DFT results

B₄P₂AsSb (Pmm2), at 20 GPa
functional: DD-r2SCANH
calculated VBM–CBM gap: 1.2 eV

ZnCrF6 (R-3), +1.2% uniaxial strain along [0001]
functional: mBJ
largest on-site spin moment: 1.601 Bohr magnetons

RhIr2 (I4/mmm)
functional: DFT-r2SCAN
intrinsic resistivity at 300 K: 6 micro-ohm cm

Mn₃CoNi₂ (Pmmm)
functional: DFT-r2SCAN
remark: not the ground state
DOS within ~0.2 eV of EF: 0.537 states/eV per atom
spin polarisation near the Fermi level: -44.68 %
largest on-site spin moment: 3.520 Bohr magnetons

Tl₂PdCl₃Br (Amm2), +1.6% uniaxial strain parallel to [001]
functional: DFT-HSE06
calculated minimum direct band gap: 2.628 eV

NaLaTe₂ (R3̄m)
functional: rev-vdW-DF2
calculated VBM–CBM gap: 1.5 eV

Mg₃CdSTe₃ (R3m)
functional: AM05
average electronic part of the relative permittivity: 5.853
isotropically averaged refractive index n(λ → ∞): 2.419
signed birefringence (nε − nω): -0.051

hexagonal Ni₃In, -2.4% uniaxial strain parallel to [11̄00]
functional: HLE17
DOS within ~0.2 eV of EF: 1.072 states/eV per atom
spin polarisation near the Fermi level: -28.09 %
largest on-site spin moment: 0.080 Bohr magnetons

Al₄NAs₂Bi (I4̄)
functional: DFT-PBEsol
lowest zone-center optical phonon frequency (negative if imaginary): 79.51 1/cm

Mg₃Y₆Cu₂Ni (Cmmm), -1% (010) biaxial strain
functional: vdW-DF3-opt2
DOS within ~0.4 eV of EF: 0.859 states/eV per atom

indium oxide (C2/m)
functional: evGW0@r2SCAN
calculated minimum direct band gap: 2.458 eV
experiment: In2O3 (Ia-3): optical gap = 3.7 eV (roughly, the onset of strong absorption, above a weak onset, at an unstated temperature)

BaMg₄Ga₂Si (P4/mmm)
functional: DFT-PBEsol
lowest zone-center optical phonon frequency (negative if imaginary): 85.30 1/cm